Computed values

GGA-PBEsol predicts that TaTiSi2 (#166) has a lattice constant a of 3.568 Å and a c of 17.70 Å.
GGA-PBEsol gives Zn substituting for Al in Nb2AlC MAX phase (P63/mmc) (1 in 8) a lattice constant a of 3.089 Å, a c of 13.83 Å, an average of the 12 shortest interatomic distances from the doping site of 2.970 Å and a relative change in volume per atom of -0.053 %.
GGA-PBE gives Ga substituting for Mg (next to 1 Se and 3 Te) in Mg3SeTe2 (P63mc) (1 in 18) a lattice constant a of 4.490 Å, a c of 21.93 Å, an average of the 4 shortest interatomic distances from the doping site of 2.770 Å and a relative change in volume per atom of 0.311 %.
GGA-PBEsol predicts that substitutional S on the N site (next to 2 Nb and 4 Ta) in TaNb2N3 (#38) (S doping level: 16.7%) has a lattice constant a of 2.923 Å, a lattice parameter b of 2.989 Å, a c of 15.70 Å, an average of the 6 shortest interatomic distances from the doping site of 2.344 Å and a relative change in volume per atom of 7.359 %.
GGA-PBE gives substitutional Au on the Cd site in wurtzite CdS (#186) (doped at 1 in 18, biaxially strained by -0.8% in the (0001) plane) a lattice constant a of 4.167 Å, a c of 6.870 Å and a relative change in volume per atom of -0.199 %.
LDA gives MgZnSe2 (#160) a lattice constant a of 4.029 Å, a c of 19.90 Å, a calculated density of 4.409 g/cm^3, a mean nearest-neighbour (NN) spacing of 2.440 Å and a minimum nearest-neighbour distance of 2.406 Å.
GGA-PBEsol gives L11 PtAg (R-3m) a lattice constant a of 2.776 Å and a c of 14.02 Å.
GGA-PBEsol gives pilsenite (Bi4Te3) (#166) a lattice constant a of 4.442 Å, a c of 41.43 Å, a calculated density of 8.574 g/cm^3, a mean nearest-neighbour (NN) spacing of 3.094 Å and a minimum nearest-neighbour distance of 3.055 Å. In experiments on it, a = 4.446, c = 41.94 Å (pilsenite, X-ray diffraction) and the density is 8.45 g/cm³ (pilsenite).
GGA-PBEsol predicts that a 2D form of SnSe2 has a lattice constant a of 3.798 Å and a vertical distance between the top and bottom atoms of 3.174 Å.
GGA-PBEsol predicts that tetragonal BaWO4 has a lattice constant a of 5.613 Å, a c of 12.53 Å, a calculated density of 6.481 g/cm^3, a mean nearest-neighbour (NN) spacing of 1.948 Å and a mean separation ⟨d⟩ between tungsten and its 4 closest neighbors of 1.796 Å. When BaWO4 (I41/a) is measured, a = 5.604, c = 12.708 Å (X-ray powder diffraction) and the density is 6.4 g/cm³ (tetragonal).
GGA-PBEsol predicts that NbMoB4 (P6/mmm) has a lattice constant a of 3.075 Å, a c of 6.476 Å, a calculated density of 7.268 g/cm^3, a mean nearest-neighbour (NN) spacing of 1.984 Å and a minimum nearest-neighbour distance of 1.775 Å.
PBE+D3(BJ) gives Sb substituting for S in HfTaSSe3 (Cm) (25% Sb) a lattice constant a of 13.62 Å, a lattice parameter b of 3.548 Å, a c of 6.128 Å, an average of the 3 shortest interatomic distances from the doping site of 2.858 Å and a relative change in volume per atom of 1.164 %.
GGA-PBEsol predicts that PbMoO4 (#15) has a lattice constant a of 7.678 Å, a lattice parameter b of 11.96 Å and a c of 5.429 Å.
GGA-PBE gives MnNiSeTe (#156) (remark: doubtful) a lattice constant a of 3.895 Å and a c of 5.737 Å.
GGA-PBE predicts that cubic TiS2 (#227) has a lattice constant a of 9.817 Å, a calculated density of 3.145 g/cm^3, a mean nearest-neighbour (NN) spacing of 2.433 Å and a minimum nearest-neighbour distance of 2.433 Å. Experimentally, TiS2 (P-3m1) has a density of 3.22 g/cm³ (approximate).
r²SCAN gives Hg substituting for Cu in delafossite CuAlO2 (R-3m) (1 in 7) a lattice constant a of 2.852 Å, a c of 17.40 Å, an average of the 2 shortest interatomic distances from the doping site of 2.206 Å and a relative change in volume per atom of 3.127 %.